Within PET-OMAD-S (machine-learned potential), rhombohedral HgAl$_{4}$As$_{4}$S (R3m) is found to have a volume per atom of 23.2 Å³ per atom.
As measured, unstrained Sc3InN (Pm-3m) has a volume of 17.60 Å³/atom (diffraction). antiperovskite Sc$_{3}$InN (uniaxial strain ∥ [001]: +1.5%) was studied in TPSS, where its volume per atom equals 17.8 Å³ per atom.
MgLa2GeO6 (R-3) was studied in DFT-HSE06, where its volume per atom equals 11.7 Å³ per atom.
Within DFT-HSE06, orthorhombic K$_{2}$CdGeSe$_{3}$S (Cmm2) is found to have a volume per atom of 27.6 Å³ per atom.
Within DFT-PBEsol, orthorhombic Mn$_{2}$Fe$_{3}$Pt$_{2}$Ni (Pmm2) (at a pressure of 3 GPa) (remark: not the ground state; doubtful: it relaxed to a cell whose proportions differ from the given one's by over 8%) is found to have a volume per atom of 11.8 Å³ per atom.
Within DFT-r2SCAN, orthorhombic Lu$_{4}$AsTe$_{3}$ (Cmmm) is found to have a volume per atom of 26.5 Å³ per atom.
trigonal Zr$_{2}$PdCu$_{3}$Al$_{2}$ (P3m1) was studied in EAM (force field), where its volume per atom equals 16.5 Å³ per atom.
Cd3STe2 (Imm2) was studied in DFT-r2SCAN, where its volume per atom equals 31.7 Å³ per atom.
orthorhombic ordered In$_{0.5}$Ga$_{0.25}$Al$_{0.25}$N (Amm2) (uniaxial strain ∥ [100]: +0.5%) was studied in GFN1-xTB (tight binding), where its volume per atom equals 14.7 Å³ per atom.
Within DFT-PBEsol, LaYAl2O6 (Imm2) is found to have a volume per atom of 10.5 Å³ per atom.
Within r²SCAN+rVV10, tetragonal YbFe$_{2}$Ge$_{2}$ (I4/mmm) (collinear AFM, moments changing sign from one (110) plane to the next) is found to have a volume per atom of 16.5 Å³ per atom.
Within rVV10, orthorhombic C$_{6}$H$_{11}$NO$_{2}$ (Pna2$_{1}$) (at a pressure of 6 GPa) is found to have a volume per atom of 6.6 Å³ per atom.
Within PET-OMat-S (machine-learned potential), Ag12Bi3Sn (P4/mmm) is found to have a volume per atom of 20.5 Å³ per atom.
tetragonal Hg$_{2}$SiTe$_{4}$ (I$\bar{4}$2m) was studied in DFT-r2SCAN, where its volume per atom equals 34.7 Å³ per atom.
trigonal ordered In$_{0.25}$Al$_{0.75}$Sb$_{0.625}$As$_{0.375}$ (P3m1) was studied in DFT-r2SCAN, where its volume per atom equals 28.3 Å³ per atom.
Within CHGNet 0.3.0 (machine-learned potential), tetragonal CoGe$_{2}$ (I4/mcm) is found to have a volume per atom of 14.3 Å³ per atom.
tetragonal Sr$_{2}$OTe (P4/nmm) was studied in PET-OMAD-S (machine-learned potential), where its volume per atom equals 26.3 Å³ per atom.
orthorhombic In$_{3}$As$_{2}$Sb (Immm) ((001) plane strained biaxially by +2%) was studied in DFT (LDA), where its volume per atom equals 24.0 Å³ per atom.
Within DFT-PBEsol, tetragonal Li$_{3}$Mg (I4/mmm) is found to have a volume per atom of 19.9 Å³ per atom.
Within LAK, trigonal K$_{2}$SrPbGe$_{2}$O$_{7}$ (P3) is found to have a volume per atom of 18.3 Å³ per atom.
triclinic CsIBr$_{6}$ (P$\bar{1}$) was studied in DFT-r2SCAN, where its volume per atom equals 40.2 Å³ per atom.
rhombohedral GeSb$_{2}$Se$_{2}$Te$_{2}$ (R$\bar{3}$m) was studied in DFT-PBEsol, where its volume per atom equals 26.0 Å³ per atom.
Within DFT-r2SCAN, monoclinic ordered Ge$_{0.5}$Si$_{0.5}$O$_{2}$ (Cc) is found to have a volume per atom of 18.4 Å³ per atom.
Within MACE-MPA-0 (machine-learned potential), rhombohedral MgVBr$_{6}$ (R$\bar{3}$) ((0001) plane strained biaxially by -1.5%) is found to have a volume per atom of 26.8 Å³ per atom.